First-principles data

We ran PBEsol on zinc-blende AlAs (space group F-43m) (at 1.5 GPa) and found that its hole conductivity effective mass (directional harmonic mean) is 0.239 m0.
We ran PBEsol on AlGaP2 (space group P-4m2, tetragonal) and found that its hole conductivity effective mass (directional harmonic mean) is 0.287 m0, its Voigt–Reuss–Hill shear modulus is 49.18 GPa, its E_VRH is 123.9 GPa, its elastic constant C11 is 160.8 GPa and its elastic constant C12 is 33.48 GPa.
We ran TASK on B1 CaSe (-3% biaxial strain parallel to (001), zero out-of-plane strain) and found that its hole conductivity effective mass (directional harmonic mean) is 0.446 m0.
We ran LDA on β-cristobalite SiO2 (space group I-42d, tetragonal) (+2% isotropic strain within the (001) plane) and found that its hole conductivity effective mass (directional harmonic mean) is 2.567 m0, its strain energy is 1.114 meV atom⁻¹ and its average in-plane stress (σxx + σyy)/2 (tensile > 0) is 0.659 GPa.
When cristobalite-type BPO4 (external pressure of 3 GPa) is calculated with mBJ (remark: doubtful), the hole conductivity effective mass (directional harmonic mean) is 4.667 m0.
We ran PBE+D3 on antifluorite Li2Te (+1.2% [111] uniaxial strain) (remark: doubtful) and found that its hole conductivity effective mass (directional harmonic mean) is 0.373 m0, its strain energy is 0.902 meV atom⁻¹ and its uniaxial stress (tension positive) is 1.434 GPa.
We ran LDA on TiSiO4 (space group F-43m) (remark: doubtful) and found that its hole conductivity effective mass (directional harmonic mean) is 1.609 m0.
We ran PBEsol on GeSiO4 (space group Cmmm, orthorhombic) (lattice parameters set to SnSiO4 values) and found that its hole conductivity effective mass (directional harmonic mean) is 1.423 m0.
When wurtzite ZnS (space group P63mc, hexagonal) (-1% [0001] uniaxial strain) is calculated with PBE, the hole conductivity effective mass (directional harmonic mean) is 0.410 m0, the strain energy is 0.877 meV atom⁻¹ and the uniaxial stress (tension positive) is -1.183 GPa. When unstrained ZnS (P63mc) is measured, the hole mass is 0.49 m_e (in the basal plane, top).
We ran PBEsol+D3(BJ) on rock-salt SrO (space group Fm-3m) (+1% biaxial strain in the (111) plane) and found that its hole conductivity effective mass (directional harmonic mean) is 0.813 m0, its strain energy is 1.847 meV atom⁻¹ and its average in-plane stress (σxx + σyy)/2 (tensile > 0) is 1.867 GPa.
When marcasite RuP2 is calculated with LDA (remark: doubtful), the hole conductivity effective mass (directional harmonic mean) is 0.257 m0.
We ran LDA (VWN) on AlN (+4.5% isotropic strain within the (0001) plane) and found that its hole conductivity effective mass (directional harmonic mean) is 0.616 m0.
We ran PBEsol on CdTe (-1.5% isotropic strain within the (110) plane) and found that its hole conductivity effective mass (directional harmonic mean) is 0.159 m0, its Voigt–Reuss–Hill shear modulus is 13.79 GPa, its E_VRH is 37.52 GPa, its strain energy is 3.231 meV atom⁻¹ and its average in-plane stress (σxx + σyy)/2 (tensile > 0) is -0.977 GPa. As measured, unstrained CdTe (F-43m) has a shear modulus of 14.2 GPa and a Young's modulus of 36.5 GPa. As measured, unstrained CdTe (zincblende, F-43m) has a hole mass of 0.66 m_e (77 K).
When YRbS2 (space group R-3m, rhombohedral) is calculated with PBE, the hole conductivity effective mass (directional harmonic mean) is 0.561 m0.
We ran MS2 on half-Heusler SnNiTi (external pressure of 5 GPa) and found that its hole conductivity effective mass (directional harmonic mean) is 0.868 m0.
We ran PBE+D3(BJ) on InAl2P2As (space group I-4m2) and found that its hole conductivity effective mass (directional harmonic mean) is 0.249 m0.